DFT results

Calculations on Bi7O5F11 (C2, No. 5) with r²SCAN+rVV10 yield a heat of formation of -2.3 eV per atom.
With B3LYP, we obtain for B2 RuGa (Pm-3m, No. 221) a heat of formation of -0.3 eV per atom. Experimentally, RuGa (Pm-3m) has a formation enthalpy of -0.3669 eV/atom (powder, high-temperature direct synthesis calorimetry).